Calculated properties

Formula  Symmetry  Case  Functional  Result  experiment
VHf3CN3  Amm2  under +3% shear between [010] and [001]  PBE+rVV10L  mean density of states in a window of roughly ±0.2 eV centred on EF 0.364 states/eV per atom; spin polarization near EF 12.63 %; largest single-site spin moment (m_max) 0.958 μB  -
Ni2LuB2C  I4/mmm  -  PBE  mean density of states in a window of roughly ±0.2 eV centred on EF 0.504 states/eV per atom; orientationally averaged unscreened plasma frequency 4.647 eV; ab-plane unscreened plasma frequency 4.724 eV; intraband plasma frequency ωp (E ∥ c) 4.488 eV; ⟨ρλ⟩ (orientational average) 9.615 10⁻¹⁶ Ω m²; basal-plane ρλ 9.526 10⁻¹⁶ Ω m²  plasma energy = 4 eV (single crystal), plasma energy = 3.3 eV (in the basal plane, at room temperature, by infrared reflectance, on a single crystal)
RuMnLaSi2  I-4m2  -1.5% [100] uniaxial strain  PBEsol  mean density of states in a window of roughly ±0.2 eV centred on EF 0.482 states/eV per atom; spin polarization near EF -0.22 %; largest single-site spin moment (m_max) 2.457 μB; strain energy 1.925 meV per atom; applied uniaxial stress (σ > 0 for tension) -2.371 GPa  -
ReZrSe3Te  P3m1  external pressure of 6 GPa  r²SCAN+rVV10  mean density of states in a window of roughly ±0.2 eV centred on EF 0.620 states/eV per atom  -
FeBN2  P-3m1  external pressure of 8 GPa  LDA  mean density of states in a window of roughly ±0.2 eV centred on EF 0.443 states/eV per atom  -
ReSSe  P63mc  at 1 GPa  r²SCAN+rVV10  mean density of states in a window of roughly ±0.2 eV centred on EF 0.881 states/eV per atom  -
MoVSi  P-62m  external pressure of 3 GPa  PBEsol  mean density of states in a window of roughly ±0.2 eV centred on EF 0.509 states/eV per atom  -
NiPd  Pm-3m  -  PBE  mean density of states in a window of roughly ±0.2 eV centred on EF 1.423 states/eV per atom; mean Fermi velocity ⟨vF⟩ 3.022 10⁵ m/s; spin polarization near EF -63.25 %; largest single-site spin moment (m_max) 0.797 μB; energy relative to the R-3m phase 14.22 meV per atom  -
TiVO4  Cmmm  -  BLYP  mean density of states in a window of roughly ±0.2 eV centred on EF 0.524 states/eV per atom; spin polarization near EF 99.95 %; largest single-site spin moment (m_max) 0.974 μB  -
RuZrP  P-62m  constrained to the TiRuP lattice  revPBE  mean density of states in a window of roughly ±0.2 eV centred on EF 0.606 states/eV per atom  -
Pt2Si3C3Sn2  P3m1  -2.4% isotropic strain within the (11-20) plane  optB88-vdW  mean density of states in a window of roughly ±0.2 eV centred on EF 0.231 states/eV per atom  -
Ag3Sb  Pmm2  +1.6% [100] uniaxial strain  PBE  mean density of states in a window of roughly ±0.2 eV centred on EF 0.292 states/eV per atom; mean Fermi velocity ⟨vF⟩ 8.875 10⁵ m/s  -